DFT results

At the r2SCAN+rVV10 level, WSi2O7 (P4bm) shows a mean atomic volume of 14.8 Å3/atom.
At the DFT (r2SCAN) level, LaCu3O6 (C2/m) shows a mean atomic volume of 12.2 Å3/atom.
According to r2SCAN+rVV10, Mn2NbSi (Fm-3m) has a mean atomic volume of 12.3 Å3/atom.
According to DFT (r2SCAN), Ca6AuO8 (I4/mmm) has a mean atomic volume of 14.3 Å3/atom.
At the r2SCANh level, β-TaON (P21/c) shows a mean atomic volume of 10.6 Å3/atom. When it is measured, the volume is 10.66 Å³/atom (diffraction).
According to DFT (r2SCAN), TiFeAl (Cmcm) has a mean atomic volume of 14.3 Å3/atom.
At the DFT (r2SCAN) level, Na3MoN3 (C2/m) shows a mean atomic volume of 15.1 Å3/atom.
According to r2SCAN+rVV10, IrSb2O7 (Pnma) (spin-unpolarized) has a mean atomic volume of 11.2 Å3/atom.